DFT results

According to DFT (LDA), PdPt3Te4 [Cm] (+1% equibiaxial strain in (010)) has a cell volume per atom of 22.4 Å³/atom.
According to PET-OMAD-S (machine-learned potential), defect stannite ZnIn2Se4 [I-42m] has a cell volume per atom of 26.6 Å³/atom. In experiments on ZnIn2Se4 (I-4), the volume is 26.60 Å³/atom (diffraction).
At the DFT (LDA) level, Ruddlesden-Popper Ba2ZrO4 [I4/mmm] shows a calculated bandgap energy of 3.00 eV.
At the HSE06@PBE level, LiCaAlF6 [P-31c] shows a calculated direct band gap of 9.919 eV. As measured, it has an optical gap of 11.07 eV (VUV absorption edge at 112 nm).
According to DFT (r2SCAN), ordered ZnSe0.5Te0.5 [Pmn2_1] (50% unlike-species pairs, Pm ordering) (remark: doubtful: it includes the strain energy of another functional's geometry) has a ΔE vs. P3m1 order of -6.522 meV atom⁻¹.
According to DFT-PBEsol, FeCo4 [I4/mmm] (uniaxial [100] strain of +2%, laterally clamped) has an electronic density of states near the Fermi level (within about 0.2 eV) of 0.976 states/eV per atom, a degree of spin polarisation around E_F of -62.30 %, a largest local magnetic moment (spin contribution) of 2.483 Bohr magnetons, a strain energy per atom of 5.037 meV atom⁻¹ and an axial stress under uniaxial loading (tensile positive) of 7.598 GPa.
According to PBE+D3(BJ), Sb2Te3 (antimony telluride) [R-3m] (-1% equibiaxial strain in (0001)) has a strain perpendicular to the (0001) plane of 1.081 %.
According to DFT-PBE, Ga2B2N3P [Cm] (with the lattice vectors of Al2B2N3P) has an average distance from each atom to its closest neighbor of 1.692 Å and an average first-shell bond length around the Ga site of 1.928 Å.
According to MACE-MPA-0 (machine-learned potential), GeZrO4 [Pc] has a polycrystalline shear modulus in the Voigt-Reuss-Hill approximation of 71.71 GPa, a Young's modulus (Voigt–Reuss–Hill average) of 188.2 GPa, a ν (Hill average) of 0.312, a polycrystalline longitudinal elastic wave velocity v_l of 6.779 km/s, a shear sound speed (polycrystalline) of 3.544 km/s and a Debye temperature from elastic constants of 530.0 K.
At the DFT-PBEsol level, LaNaO2 [R-3m] (pressurized to 10 GPa) shows a lattice parameter along the a axis of 3.606 Å, a lattice constant c of 18.94 Å, a theoretical density of 4.527 g cm⁻³, an average distance from each atom to its closest neighbor of 2.120 Å and an average nearest-neighbor distance at the 2-coordinate Na site of 2.039 Å.
At the PBE+U level, Sr4FeV2O10 [I4/mmm] shows a largest local magnetic moment (spin contribution) of 4.240 Bohr magnetons.
According to DFT-PBEsol, hexagonal lanthanum bromide [P6_3/m] (-1.2% equibiaxial strain in (0001)) has a static relative permittivity of 9.6.
At the DFT (LDA) level, TiSnS3Se [P3m1] (+1.6% biaxial strain in the (0001) plane) shows a strain energy per atom of 5.033 meV atom⁻¹ and a mean biaxial stress (tension positive) of 2.449 GPa.
According to DFT-PBEsol, Sc4YBN6 [P3m1] has an average electron effective mass of 0.39 m_0.
According to DFT (r2SCAN), HfNb3O8 [Cm] (remark: doubtful: it includes the strain energy of another functional's geometry) has a formation energy of -2.83 eV atom⁻¹.
At the optB86b-vdW level, HfTi3Si3Ge [Pm] shows an electronic density of states near the Fermi level (within about 0.2 eV) of 0.287 states/eV per atom.
At the DFT-PBE level, FeCoNi2B4 [Pmm2] (applied [100]–[010] shear of +4.5%) shows an electronic density of states near the Fermi level (within about 0.2 eV) of 0.456 states/eV per atom, a degree of spin polarisation around E_F of 2.53 %, a largest local magnetic moment (spin contribution) of 1.217 Bohr magnetons, a strain energy per atom of 7.619 meV atom⁻¹ and a shear stress τ of 6.792 GPa.
According to DFT (r2SCAN), KH2PO3Te [Cm] (+2.4% uniaxial deformation along [010]) has a cell volume per atom of 16.6 Å³/atom.
At the DFT-PBE level, GaAlN2 [P3m1] (-2.4% biaxial strain in the (0001) plane) shows a strain perpendicular to the (0001) plane of 1.132 %.
According to DFT-PBE, BaMgTe4 [P21/c] has a K_0 of 28 GPa.
According to PET-OMat-S (machine-learned potential), AgAuClBr [P3m1] has a formation energy of -0.28 eV atom⁻¹.
At the DFT-PBEsol level, CdTiO3 (cadmium titanate) [R3c] shows a formation energy of -2.30 eV atom⁻¹. As measured, CdTiO3 (hexagonal, R-3) has a formation enthalpy of -1186.6 kJ/mol (298 K).
At the DFT-PBEsol level, TaHfSi2 [R-3m] shows a density of states at the Fermi energy of 0.600 states/eV per atom and a mean Fermi velocity ⟨v_F⟩ of 5.443 10⁵ m/s.
According to WC, Heusler MnCo2Si has a calculated bandgap energy of 0.00 eV. When it is measured, the band gap is 0 eV (full-Heusler, metallic, no gap).
At the RPBE level, Sc2SeTe2 [P-6m2] (-2% equibiaxial strain in (0001)) (remark: doubtful) shows an electronic density of states near the Fermi level (within about 0.2 eV) of 0.048 states/eV per atom.
According to mBJ, Sr3HfTi2O9 [P-3m1] has an average electron effective mass of 0.87 m_0.
At the DFT-PBEsol level, Mn6AlSnC2 [P4/mmm] shows a formation energy of -0.19 eV atom⁻¹.
According to PET-OMAD-S (machine-learned potential), NbP (niobium phosphide) [P-6m2] (+1.5% equibiaxial strain in (0001)) (remark: without LO-TO splitting) has a maximum zone-center phonon frequency (no LO-TO splitting) of 359 cm⁻¹. As measured, unstrained NbP (non-centrosymmetric body-centred tetragonal (NbAs type), I41md) has a highest zone-centre phonon of 389.2 cm⁻¹ (single crystal, 300 K, polarized micro-Raman).
At the PW91 level, ZnNiPCl [I-4m2] shows an electronic density of states near the Fermi level (within about 0.2 eV) of 0.568 states/eV per atom.
According to GFN1-xTB (tight binding), Ga2Al2P3Sb [Pm] has a cell volume per atom of 22.9 Å³/atom.
At the DFT-PBEsol level, ordered InP0.5As0.5 [P-4m2] (applied [001]–[100] shear of +2.25%) shows a strain energy per atom of 1.585 meV atom⁻¹ and a shear stress τ of 0.848 GPa.
At the DFT (LDA) level, ordered Si0.5Ge0.25Sn0.25 [P-4m2] shows a cell volume per atom of 23.6 Å³/atom.